Within optB88-vdW, a free-standing 2D crystal of ordered W0.5Mo0.5Te2 is found to have a calculated energy band gap of 0.00 eV.
Within PBE+D3(BJ), BiSb3STe5 (Cm) (remark: doubtful: the gap is so narrow that the bands may be crossed or inverted) is found to have a calculated energy band gap of 0.07 eV.
Within DFT (PBE), YLuAl2O6 (R32) is found to have a calculated energy band gap of 5.42 eV.
The (001) face of ZnAl2 (Immm) (16.9 Å thick film) was studied in DFT (LDA), where its calculated energy band gap equals 0.00 eV.
tin dioxide (P6222) was studied in WC, where its calculated energy band gap equals 1.73 eV. Measurements on SnO2 (P42/mnm) find a band gap of 3.6 eV (300 K, optical).
A free-standing 2D crystal of tetradymite (Bi2Te2S) (R-3m) (1 monolayer) was studied in hybrid DFT (HSE06), where its calculated energy band gap equals 1.46 eV. Experimentally, bulk Bi2Te2S (R-3m) has a band gap of 0.22 eV (polycrystal, from the Seebeck coefficient against temperature).
ordered Ge0.5Si0.5O2 (Pc) was studied in HSE06@PBE, where its calculated energy band gap equals 5.89 eV.
Within DFT (LDA), a free-standing 2D crystal of HfSn3S8 is found to have a calculated energy band gap of 0.65 eV.
AlGaO3 (P63/mmc) was studied in MS2, where its calculated energy band gap equals 2.78 eV. Experiment gives AlGaO3 (alloy, R-3c) a band gap of 6.45 eV (film, XPS energy-loss onset).
Within DFT (PBE), a (0001) film of HfSn2 (about 13 Å thick, with Ga for the outermost Sn) is found to have a calculated energy band gap of 0.00 eV.
CrTaO4 (I41md) was studied in DFT (PBEsol), where its calculated energy band gap equals 0.90 eV. In the lab, CrTaO4 (alloy, P42/mnm) shows a band gap of 2.82 eV (UV-vis diffuse reflectance).
Within hybrid DFT (HSE06), tantalum pentoxide (Cmmm) is found to have a calculated energy band gap of 3.61 eV. In experiments on Ta2O5 (phase not stated), the band gap is 3.9 eV.